According to DFT (LDA), tetragonal AgInSe2 has an elastic constant C44 of 21.95 GPa, a Poisson's ratio (Hill average) of 0.380, a longitudinal speed of sound in a polycrystal of 3.689 km/s, a transverse speed of sound in a polycrystal of 1.625 km/s and an elastic Debye temperature of 182.7 K. Experimentally, it has a longitudinal speed of sound of 3.296 km/s (tetragonal chalcopyrite, ceramic, ultrasonic resonance interference), a transverse speed of sound of 1.51 km/s (by ultrasonic resonance interference, on a polycrystal) and a Debye temperature of 138 K (chalcopyrite, single crystal). According to DFT (PBE), CaMgCr4O8 in F-43m (remark: not the ground state) has a largest spin moment on one atom of 3.102 μB. According to PET-MAD-S 1.6 (machine-learned potential), a neutral Se-on-S antisite in a sheet of GeSSe (48-atom cell, from the pure elements) has a formation energy of 0.16 eV. At the B3LYP level, BaSrHfTiO6 in Pmm2 shows a calculated band gap of 4.34 eV. According to DFT (r2SCAN), Ag2 Au1 in C2/c, monoclinic has a calculated band gap of 0.00 eV. At the PBE+D3(BJ) level, neutral antisite sulfur on the germanium sublattice in C1 Ge1 Mg1 S1 in Pmm2, orthorhombic (32-atom cell, from the pure elements) (remark: doubtful: it includes the strain energy of another functional's geometry) shows a formation energy of 1.57 eV. At the MACE-MPA-0 (machine-learned potential) level, Ba1 K1 Na1 O4 Sn1 in P-1, triclinic shows a bulk modulus of 43 GPa. According to MACE-MPA-0+D3(BJ) (machine-learned potential), Na2S in Fm-3m has a formation energy of -1.19 eV/atom. In experiments on Na2S (Fm-3m), the formation enthalpy is -373.2 kJ/mol, or -1.289 eV/atom (298 K).